Computed values

| formula | symmetry | system | method | remark | result | measured |
|---|---|---|---|---|---|---|
| V$_2$Sr$_3$AsO$_7$ | Cm | distant dopant pair | vdW-DF-cx | doubtful: the moment doesn't fit the electron count, so bands are partly filled on this k-mesh | total spin magnetic moment of the cell 1.503 Bohr magnetons; max. atomic spin moment m$_s$ 0.675 Bohr magnetons | - |
| Ag$_2$KRbTe$_2$ | P$\bar{3}$m1 | Pb$_{Ag}$, 1/8 substitution | DFT-LDA | doubtful: the moment doesn't fit the electron count, so bands are partly filled on this k-mesh | total spin magnetic moment of the cell 0.719 Bohr magnetons; max. atomic spin moment m$_s$ 0.172 Bohr magnetons | - |
| AlIn$_2$Sc$_4$N$_7$ | Cm | neutral V$_{Sc}$ (site 1 of 4), 42-atom simulation cell | HISS | - | computed largest eigenvalue gap in the neighborhood of the Fermi level 1.733 eV; computed HOMO-LUMO gap 0.000 eV; max. atomic spin moment m$_s$ 0.659 Bohr magnetons | - |
| BiAu | P6$_3$/mmc | (10$\bar{1}$0)-oriented surface, 15.9 Å thick layer | HSE | - | average DOS within approximately ±0.2 eV of the Fermi level 0.327 states/eV per atom | - |
| VAgK$_2$S$_4$ | C2/c | neutral vanadium-on-silver antisite defect, 32-atom simulation cell | HSE | - | computed largest eigenvalue gap in the neighborhood of the Fermi level 1.856 eV; computed HOMO-LUMO gap 1.856 eV | - |
| Hf4InBi | Cmmm | - | SevenNet-0 (machine-learned potential) | doubtful: it relaxed to a cell whose proportions differ from the given one's by over 8% | mean atomic volume 23 Å³/atom | - |
| Ag$_2$AsS$_3$ | Imm2 | (0 1 0)-oriented surface, 22.8 Å thick layer | TASK | - | computed band gap E$_g$ 0.0 eV | - |
| InCuAu | I4mm | Ni$_{Cu}$, 1/9 substitution | r²SCAN | - | energy of substitution 0.0 eV | - |
| Bi$_3$Mn$_2$ | R$\bar{3}$c | (10$\bar{1}$1)-oriented surface, 8.5 Å thick layer | HSE12 | - | max. atomic spin moment m$_s$ 4.588 Bohr magnetons | - |
| Ga$_3$NiRh$_2$Hf$_3$ | P$\bar{6}$2m | (10$\bar{1}$0)-oriented surface, 18.4 Å thick layer | HSE12s | doubtful: it includes the strain energy of another functional's geometry | γ$_{surf}$ 2.3 J/m2 | - |
| K4PtP2 | R-3m | - | SG4 | doubtful: a missing or small moment may come from starting with too little spin, or none | average DOS within approximately ±0.4 eV of the Fermi level 0.647 states/eV per atom | - |
| fergusonite lanthanum niobate | C2/c | - | GW (G₀W₀@r²SCAN) | - | computed largest eigenvalue gap in the neighborhood of the Fermi level 5.518 eV; computed HOMO-LUMO gap 5.518 eV | band gap 4.35 eV (monoclinic fergusonite, powder, UV-vis diffuse reflectance) |